Formula	Symmetry	Functional	Calculated band gap [eV]	observed
magnesium tantalate	Pbcn	HSE06	5.79	MgTa2O6 (P42/mnm): band gap 4.28 eV (absorption edge in optical transmission)
Cu2GaAlSe4	I-42m	HSE06	1.37	CuAl0.5Ga0.5Se2 (alloy): band gap 2.21 eV (single crystal, 10 K, from A exciton series, wavelength-modulated reflectivity)
SrB4O7	Pmn21	HSE06	9.22	optical gap 10.33 eV (orthorhombic Pmn21, optical absorption edge)
BiCuSnTe3	P21/m	HSE06	0.00	-
CrTi3S6	P-31c	HSE06	0.20	-
Na2CuPd2O6	C2/m	HSE06	2.56	-
K3OsN3	Cmcm	HSE06	3.51	-
Hg3ReF6	C2/m	HSE06	0.00	-
LaAsO3	P21/c	r2SCAN	3.95	-
copper niobate	C2	HSE06	3.15	CuNb2O6 (phase not stated): band gap 1.9 eV
MnRh2Se4	Fd-3m	HSE06	1.45	-
Fe3Co2	I4/mmm	r2SCAN	0.00	-
Na4PaU3N8	R-3m	HSE06	2.62	-
C30H22Co2N4O10	P-1	r2SCAN+rVV10	1.76	-
KCrMo2O8	P-3m1	HSE06	4.19	-
Ba2AgRuO6	Pmmn	HSE06	0.73	-
Y3Ru2Zn3	Cmcm	r2SCAN	0.00	-
V4InGaC2	P-6m2	r2SCAN	0.00	-
C6H6CeNO8S	P-1	HSE06	2.82	-
PuBr3Cl	Imma	r2SCAN+rVV10	0.94	-
Sr2Ga2S5	Pbca	r2SCAN	3.16	-
Ba2Pd12Sn7	P-3	r2SCAN	0.00	-
Cs2CuCmBr6	Fm-3m	HSE06	3.69	-
W2MoTe4Se2	P3m1	HSE06	0.41	-